Computed values

At the PBEsol level, In3P2As (space group #156) ((0001)-plane biaxial strain: -1.5%) shows a computed lowest direct bandgap of 0.165 eV.

In experiments on MgSiN2 (Pna21), the smallest direct gap is 6.35 eV (film, optical transmittance). According to HSE06@PBE, orthorhombic magnesium silicon nitride ((100)-plane biaxial strain: -1%) has a computed lowest direct bandgap of 6.064 eV.

According to HSEsol, cubic PbTiO3 (space group Pm-3m) has a computed lowest direct bandgap of 2.676 eV.

According to HSE06, Zn2STe (space group P3m1) (+2.25% shear strain between [1-100] and [11-20]) has a computed lowest direct bandgap of 1.237 eV.